| Formula | Space group | Case | Functional | Remark | Result | experiment |
|---|---|---|---|---|---|---|
| Zr3Cd | #123 | - | DFT-r2SCAN | - | ΔEf -0.08 eV per atom | - |
| Cs3TeI | Pm-3m | - | DFT-HSE06 | - | calculated bandgap energy 1.99 eV | - |
| Mg2CrRuO6 | P-31c | - | r2SCAN+rVV10 | - | calculated bandgap energy 0.48 eV | - |
| TiBAsO6 | Fdd2 | - | DFT-HSE06 | - | mean atomic volume 14.8 A^3/atom | - |
| ordered MnSe0.5S0.5 | #99 | - | DFT-r2SCAN | - | net magnetic moment μ 0.00 μB per atom | - |
| Nb2Ru3Ge2 | #160 | - | DFT-r2SCAN | - | net magnetic moment μ 0.00 μB per atom | - |
| InPaO4 | #141 | - | DFT-r2SCAN | - | ΔEf -2.96 eV per atom | - |
| CoMn2F6 | #2 | - | r2SCAN+U | - | theoretical density 4.14 g/cc | - |
| HfZrTi4 | P6/mmm | - | DFT-r2SCAN | - | mean atomic volume 19.1 A^3/atom | - |
| RbAs | #19 | - | HSEsol | - | mean atomic volume 33.7 A^3/atom | volume 34.27 Å³/atom (diffraction) |
| NbSeI | #216 | - | optB86b-vdW | the magnetic order is undecided | maximum on-site magnetic moment 0.38 μB; μ0M 0.07 T; magnetic energy difference ΔE = E_other − EFM (lowest-energy other order) 0.0 meV per magnetic atom | - |
| K2TaTcN4 | P21 | - | r2SCAN+rVV10 | - | mean atomic volume 17.9 A^3/atom | - |
| CaScBC2 | #107 | spin polarization neglected | DFT-r2SCAN | - | theoretical density 2.93 g/cc; cohesive energy 5.89 eV per atom | - |
| BaMnFe4O8 | #189 | - | r2SCAN+U | - | theoretical density 4.89 g/cc; energy relative to competing phases 53 meV per atom | - |
| BaAg2SiSe4 | #23 | - | r2SCAN+rVV10 | - | net magnetic moment μ 0.00 μB per atom | - |
| CsGaGe2Te6 | #1 | - | HSEsol | - | calculated Eg^dir 1.82 eV; theoretical density 5.29 g/cc; energy relative to competing phases -7 meV per atom | - |
| Pd2GaSb | #31 | - | DFT-r2SCAN | - | mean atomic volume 17.9 A^3/atom | - |
| Zr6FeTe2 | P-62m | - | DFT-r2SCAN | - | theoretical density 7.41 g/cc; energy relative to competing phases -4 meV per atom; cohesive energy 5.36 eV per atom; density of states at the Fermi energy 0.68 per eV per atom | - |
| Tl3BS3 | #15 | - | DFT-r2SCAN | - | ΔEf -0.49 eV per atom | - |
| Rb2NaCrS4 | #70 | - | DFT-r2SCAN | - | net magnetic moment μ 0.00 μB per atom | - |
| LiSn2As2 | R-3m | - | DFT-r2SCAN | - | theoretical density 5.51 g/cc; cohesive energy 3.06 eV per atom; density of states at the Fermi energy 0.32 per eV per atom | - |
| Bi2MnGaO6 | Cm | - | r2SCAN+U+rVV10 | - | maximum on-site magnetic moment 3.29 μB; μ0M 0.36 T; magnetic energy difference ΔE = E_other − EFM (lowest-energy other order) 9.1 meV per magnetic atom | - |
| CaFeO2Br | P4/nmm | - | r2SCAN+rVV10 | - | mean atomic volume 16.8 A^3/atom | - |
| TlCrF3 | #140 | - | r2SCANh | - | ΔEf -2.52 eV per atom | - |